DFT results

Calculations on Ni2CoAl intermetallic [P3m1] (at 2.5 gigapascals) with PBEsol yield a unit-cell parameter a of 2.564 Å, a unit-cell edge length c of 7.747 Å, a D_calc of 7.652 g/cm³, a mean NN distance of 2.415 Å and a Ni-site bond length averaged over the 12 nearest neighbours of 2.502 Å. Calculations on MoSeTe [P63mc] (biaxial ε_∥ = -1.6%, (0001) plane) with PBE+D3(BJ) yield a unit-cell parameter a of 3.326 Å, a unit-cell edge length c of 13.23 Å, a D_calc of 7.923 g/cm³, a mean NN distance of 2.583 Å, a shortest bond length from Mo to its first coordination sphere of 2.524 Å and a maximum first-shell bond length around molybdenum of 2.699 Å. Calculations on Gd2Pt3Pd4In16 intermetallic [Cmmm] with PBE+U yield a unit-cell parameter a of 12.25 Å, a unit-cell parameter b of 20.38 Å and a unit-cell edge length c of 4.521 Å. Calculations on the vanadium tantalum niobium carbide VTaNbC3 [P3m1] with LDA yield a unit-cell parameter a of 3.071 Å, a unit-cell edge length c of 7.438 Å, a D_calc of 9.864 g/cm³ and a mean NN distance of 2.145 Å. With PBEsol, we obtain for the aluminum oxide Al2O3 [R3m] a unit-cell parameter a of 3.020 Å, a unit-cell edge length c of 17.34 Å, a D_calc of 3.708 g/cm³ and a mean NN distance of 1.870 Å. When Al2O3 (phase not stated) is measured, the density is 3.98 g/cm³ (single crystal, whisker). Calculations on a sheet of PbTl2GeTe2 with PBEsol yield a unit-cell parameter a of 4.428 Å, a mean NN distance of 2.787 Å, a vertical height h between the lowest and highest atoms of 9.190 Å, a shortest bond length from Tl to its first coordination sphere of 2.655 Å and a maximum first-shell bond length around thallium of 2.902 Å. Calculations on ZnCdBi4O12 [Pm] (+0.8% biaxial strain in the (100) plane) with PBE yield a unit-cell parameter a of 5.491 Å, a unit-cell parameter b of 8.129 Å, a unit-cell edge length c of 5.898 Å, a D_calc of 7.605 g/cm³, a mean NN distance of 2.135 Å and a shortest bond length from Zn to its first coordination sphere of 2.077 Å. Calculations on TaNb2AsO10 [Pm] with PBE yield a unit-cell parameter a of 5.449 Å, a unit-cell parameter b of 3.505 Å, a unit-cell edge length c of 12.03 Å, a D_calc of 4.350 g/cm³, a mean NN distance of 1.835 Å and a conventional-cell β of 91.88 °. With PBE, we obtain for the hafnium chromium nitride Hf2CrN3 [P-3m1] (biaxial ε_∥ = +4.5%, (0001) plane) a unit-cell parameter a of 3.306 Å, a D_calc of 11.10 g/cm³, a mean NN distance of 2.227 Å, a maximum first-shell bond length around hafnium of 2.329 Å and a strain along the (0001) plane normal of -4.198 %. With PBE+D3(BJ), we obtain for In8TeSSe6 [R3m] (biaxial ε_∥ = -3%, (0001) plane) a unit-cell parameter a of 7.856 Å, a unit-cell edge length c of 25.68 Å, a D_calc of 5.633 g/cm³, a mean NN distance of 2.620 Å, a shortest bond length from Te to its first coordination sphere of 2.794 Å and a maximum first-shell bond length around tellurium of 2.794 Å. Calculations on SrNiSi2O6 [C2/c] with PBE+U yield a unit-cell parameter a of 9.942 Å, a unit-cell parameter b of 9.275 Å, a unit-cell edge length c of 5.319 Å and a conventional-cell β of 105.1 °. With PBE, we obtain for Cd2SeTe [P3m1] (biaxial ε_∥ = +1.5%, (0001) plane) a unit-cell parameter a of 4.585 Å, a unit-cell edge length c of 7.310 Å, a D_calc of 5.382 g/cm³, a mean NN distance of 2.739 Å, a shortest bond length from Cd to its first coordination sphere of 2.684 Å and a maximum first-shell bond length around cadmium of 2.863 Å. Calculations on ScNbCS [R3m] (-0.8% uniaxial deformation along [0001]) with r2SCAN yield a unit-cell parameter a of 3.353 Å, a unit-cell edge length c of 17.65 Å, a D_calc of 5.272 g/cm³, a mean NN distance of 2.333 Å, a shortest bond length from S to its first coordination sphere of 2.594 Å and a maximum first-shell bond length around sulfur of 2.673 Å. With PBE, we obtain for beta-Si3N4 a unit-cell parameter a of 7.665 Å, a unit-cell edge length c of 2.927 Å, a D_calc of 3.128 g/cm³, a mean NN distance of 1.745 Å and a shortest Si–X distance (X any atom) of 1.743 Å. Experiment gives it a = 7.595 Å (β) and a density of 3.2 g/cm³ (β, whisker). With PBE, we obtain for the barium strontium ruthenium oxide BaSrRu2O6 [Imm2] (biaxial ε_∥ = +0.8%, (001) plane) a unit-cell parameter a of 5.708 Å, a unit-cell parameter b of 8.061 Å, a unit-cell edge length c of 5.666 Å, a D_calc of 6.664 g/cm³, a mean NN distance of 2.137 Å and a shortest bond length from Ru to its first coordination sphere of 2.016 Å. With PBEsol, we obtain for ScSbGe2Te2 [P4mm] (+0.5% biaxial strain in the (001) plane) a unit-cell parameter a of 3.934 Å, a unit-cell edge length c of 9.026 Å, a D_calc of 6.743 g/cm³, a mean NN distance of 2.903 Å, a shortest bond length from Ge to its first coordination sphere of 2.781 Å and a maximum first-shell bond length around germanium of 2.942 Å. With PBEsol, we obtain for TiSn3S6Se2 [Cm] a unit-cell parameter a of 12.35 Å, a unit-cell parameter b of 7.495 Å, a unit-cell edge length c of 7.176 Å, a D_calc of 4.528 g/cm³, a mean NN distance of 2.504 Å and a conventional-cell β of 123.6 °. With PBE+U, we obtain for EuFe2Pt4Ga6 intermetallic [Immm] a unit-cell parameter a of 5.513 Å, a unit-cell parameter b of 8.556 Å and a unit-cell edge length c of 9.054 Å. With PBEsol, we obtain for the magnesium zinc oxide Mg5ZnO6 [Cm] a unit-cell parameter a of 10.38 Å, a unit-cell parameter b of 3.488 Å, a unit-cell edge length c of 7.363 Å, a D_calc of 3.524 g/cm³, a mean NN distance of 2.009 Å and a conventional-cell β of 90.50 °. Calculations on the scandium indium aluminum nitride ScInAlN3 [P4mm] with PBEsol yield a unit-cell parameter a of 3.142 Å, a unit-cell edge length c of 13.23 Å, a D_calc of 5.817 g/cm³ and a mean NN distance of 2.138 Å. With PBEsol, we obtain for antifluorite Mg2Ge a unit-cell parameter a of 6.361 Å, a D_calc of 3.129 g/cm³ and a mean NN distance of 2.754 Å. Measurements on Mg2Ge (Fm-3m) find a = 6.38 Å (300 K) and a density of 3.09 g/cm³ (298 K). With PBEsol, we obtain for CsBSe3 [P21/c] (-1% uniaxial deformation along [010]) a unit-cell parameter a of 7.551 Å, a unit-cell parameter b of 12.55 Å, a unit-cell edge length c of 6.177 Å, a D_calc of 4.475 g/cm³, a mean NN distance of 2.359 Å and a shortest bond length from Cs to its first coordination sphere of 3.594 Å. When CsBSe3 (P21/c) is measured, a = 7.57, b = 12.791, c = 6.171 Å (X-ray diffraction, on the paper's own axes). With r2SCAN, we obtain for TiNbVN3 [Imm2] a unit-cell parameter a of 2.995 Å, a unit-cell parameter b of 4.261 Å, a unit-cell edge length c of 9.110 Å, a D_calc of 6.676 g/cm³, a mean NN distance of 2.090 Å and a shortest bond length from Ti to its first coordination sphere of 2.046 Å. Calculations on the scandium iron aluminum oxide ScFe2Al2O7 [C2/c] with PBE+U yield a unit-cell parameter a of 12.86 Å, a unit-cell parameter b of 9.011 Å, a unit-cell edge length c of 5.537 Å and a conventional-cell β of 104.2 °. Calculations on K2Ag4Fe2O5 [P21/c] with PBE+U yield a unit-cell parameter a of 6.726 Å, a unit-cell parameter b of 6.962 Å, a unit-cell edge length c of 11.88 Å and a conventional-cell β of 121.4 °. With PBEsol, we obtain for the indium gallium aluminum phosphide InGaAlP3 [P3m1] a unit-cell parameter a of 3.955 Å, a unit-cell edge length c of 9.704 Å, a D_calc of 3.845 g/cm³, a mean NN distance of 2.384 Å, a shortest bond length from P to its first coordination sphere of 2.345 Å and a maximum first-shell bond length around phosphorus of 2.543 Å. With PBE+D3(BJ), we obtain for Ge2CO2 [I-4m2] (biaxial ε_∥ = -1%, (001) plane) a unit-cell parameter a of 3.100 Å, a unit-cell edge length c of 12.59 Å, a D_calc of 5.197 g/cm³, a mean NN distance of 1.840 Å, a shortest bond length from O to its first coordination sphere of 1.817 Å and a maximum first-shell bond length around oxygen of 1.817 Å. Calculations on GeSiO4 [I-4] with PBEsol yield a unit-cell parameter a of 4.992 Å, a unit-cell edge length c of 7.449 Å, a D_calc of 2.947 g/cm³, a mean NN distance of 1.649 Å, a shortest bond length from Si to its first coordination sphere of 1.631 Å and a maximum first-shell bond length around silicon of 1.631 Å. With LDA, we obtain for the scandium aluminum oxide ScAlO3 [R3c] (biaxial ε_∥ = +0.8%, (0001) plane) a unit-cell parameter a of 5.065 Å, a unit-cell edge length c of 12.93 Å, a D_calc of 4.159 g/cm³, a mean NN distance of 1.905 Å, a shortest bond length from O to its first coordination sphere of 1.870 Å and a maximum first-shell bond length around oxygen of 2.180 Å. In experiments on unstrained ScAlO3 (perovskite, Pnma), the density is 4.28 g/cm³. Calculations on the zirconium titanium silicide ZrTiSi2 [Pmc21] (+1% uniaxial deformation along [001]) with r2SCAN yield a unit-cell parameter a of 3.704 Å, a unit-cell parameter b of 5.160 Å, a unit-cell edge length c of 6.863 Å, a D_calc of 4.944 g/cm³, a mean NN distance of 2.540 Å and a shortest bond length from Ti to its first coordination sphere of 2.669 Å. With PBEsol, we obtain for Mo2RhPt [Pmm2] (+1.6% biaxial strain in the (100) plane) a unit-cell parameter a of 2.724 Å, a unit-cell parameter b of 4.493 Å, a unit-cell edge length c of 4.858 Å, a D_calc of 13.69 g/cm³, a mean NN distance of 2.724 Å and a shortest bond length from Mo to its first coordination sphere of 2.724 Å. Calculations on the indium gallium antimonide In2GaSb3 [I-4m2] with PBEsol yield a unit-cell parameter a of 4.511 Å, a unit-cell edge length c of 19.20 Å, a D_calc of 5.649 g/cm³ and a mean NN distance of 2.746 Å.